When Cd2STe in Pmc2_1 is calculated with Stillinger-Weber (force field), the average volume per atom is 29.1 Å³/atom. When IrNTe in P2_1/c is calculated with r2SCAN meta-GGA (remark: doubtful: two programs disagree under PBEsol), the electron band mass is 0.64 m_e. When CoCuSrZn in R3m is calculated with TASK, the N(E) within ~0.2 eV of EF is 1.053 states/eV per atom, the mean carrier speed at the Fermi energy is 2.356 10⁵ m/s, the spin polarization ratio near the Fermi energy is -67.24 % and the largest local magnetic moment (spin contribution) is 1.711 μ_B. When HfCl4 in P2/c (-1% biaxial strain in the (001) plane) is calculated with HSE06@PBE, the computed VBM–CBM gap is 5.37 eV. When Nb2Te9 in C2/c (on the lattice of V2Te9) is calculated with r²SCAN+D3(BJ), the mean distance to the closest neighbouring atom is 2.767 Å and the average distance from the Nb site to its 9 nearest neighbors is 2.881 Å. When Mg4PdPt2Zn in R-3m is calculated with DFT (PBEsol), the enthalpy of formation is -0.63 eV/atom. When Co2C in Pbcn is calculated with SevenNet-l3i5 (machine-learned potential), the enthalpy of formation is 0.05 eV/atom. Measurements on Co2C (Pnnm) find a formation enthalpy of 16.7 kJ/mol (298 K). When wurtzite InSb in P63mc (at 1 GPa) is calculated with DFT (PBEsol), the relative enthalpy (rocksalt structure taken as zero) is -28.42 meV per atom. We ran DFT (PBEsol) on Ge4SSeTe2 in P-4m2 and found that its enthalpy of formation is 0.05 eV/atom. We ran vdW-DF3-opt1 on AuPbSeF in P4/nmm and found that its elastic stiffness constant C13 is 59.77 GPa, its elastic stiffness constant C33 is 76.20 GPa, its elastic stiffness constant C44 is 24.54 GPa, its Poisson's ratio (Hill) is 0.352, its aggregate compressional wave velocity VP is 3.138 km/s and its transverse sound velocity vt of the polycrystalline aggregate is 1.499 km/s. We ran HSE06 hybrid DFT on Ti3Nb3Ir2 in Pmm2 and found that its bulk modulus K is 215 GPa. When GdKS2 in R-3m is calculated with MACE-MPA-0 (machine-learned potential), the enthalpy of formation is -1.89 eV/atom. We ran r2SCAN meta-GGA on Ba4Hf3S10 in I4/mmm (+3.6% shear strain between [100] and [001]) and found that its ΔE vs. the undeformed cell is 3.022 meV per atom and its τ_shear is 1.035 GPa. When Ti8MnWCo2 in C2/m (+1.5% shear strain between [100] and [010]) is calculated with r2SCAN meta-GGA, the computed VBM–CBM gap is 0.00 eV. When AuSi4 in Ccce is calculated with WC (remark: doubtful: the k-mesh, or the interpolation on it, may be too coarse), the N(E) within ~0.2 eV of EF is 0.402 states/eV per atom. We ran vdW-DF-C09 on InN in F-43m (at 10 GPa) and found that its average volume per atom is 14.9 Å³/atom. In experiments on InN (P63mc) at ambient pressure, the volume is 15.39 Å³/atom (diffraction). We ran DFT (PBEsol) on AlCuIrNb in P4/nmm and found that its average volume per atom is 14.2 Å³/atom. When Cu5Ge in R32 is calculated with DFT (PBEsol), the bulk modulus K is 156 GPa. We ran r2SCAN meta-GGA on IrCu2Al4 in Cmmm (at 6 GPa) and found that its N(E) within ~0.2 eV of EF is 0.221 states/eV per atom. We ran N12 on BaGa2O7P2 in R32 (remark: doubtful: the cell's symmetry or starting geometry may have kept it from a lower structure) and found that its hole conductivity effective mass (directional harmonic mean) is 1.293 m_e. When CH3Cl in Cmc2_1 (at 1.5 GPa) is calculated with optB88-vdW, the average volume per atom is 10.3 Å³/atom. We ran DFT (PBEsol) on Fe2MnPd2Pt in C2/m and found that its mass per unit volume is 11.66 g/cc, its mean distance to the closest neighbouring atom is 2.609 Å, its unit-cell edge length a is 8.313 Å, its lattice constant b is 3.858 Å, its c-axis lattice parameter is 5.310 Å and its cell angle beta (conventional cell) is 106.0 deg. When Pt5SSe8Te in P3m1 (+0.75% biaxial strain in the (0001) plane) is calculated with GFN1-xTB (tight binding), the N(E) within ~0.4 eV of EF is 0.324 states/eV per atom. We ran GW (G0W0 from HSE06) on Li2CdSiS2Se2 in Fmm2 and found that its computed VBM–CBM gap is 3.69 eV. When Ag3LaMg3Y2 in Amm2 is calculated with SevenNet-l3i5 (machine-learned potential), the enthalpy of formation is -0.28 eV/atom. We ran HSE06 hybrid DFT on CrRbSe2 in R-3m (spins parallel) and found that its computed VBM–CBM gap is 1.75 eV. We ran MACE-MPA-0 (machine-learned potential) on AuS2Sr in R-3m and found that its Poisson's ratio (Hill) is 0.343, its aggregate compressional wave velocity VP is 2.522 km/s, its transverse sound velocity vt of the polycrystalline aggregate is 1.234 km/s and its ΘD (elastic) is 126.1 K. We ran HSE06 hybrid DFT on Si8Ti5Zr3 in Pm and found that its computed VBM–CBM gap is 0.00 eV. When Co2NiPd6 in Fmmm (-1.5% biaxial strain in the (001) plane) is calculated with r2SCAN meta-GGA, the N(E) within ~0.2 eV of EF is 0.793 states/eV per atom, the spin polarization ratio near the Fermi energy is -62.11 %, the largest local magnetic moment (spin contribution) is 2.232 μ_B, the ΔE vs. the undeformed cell is 3.989 meV per atom and the mean in-plane stress σ∥ (positive = tensile) is -3.140 GPa. We ran HSE06 hybrid DFT on Ba2Ge6MgN6O6 in R-3 and found that its computed VBM–CBM gap is 3.95 eV. We ran r²SCAN+SOC on Ag3Ga2Te6Tl in I-4 (remark: doubtful: it includes the strain energy of another functional's geometry) and found that its enthalpy of formation is -0.27 eV/atom. When Ge5Ni2Pt3Ti5 in C2 (at 5 GPa) is calculated with HSE06 hybrid DFT, the computed direct band gap is 1.290 eV.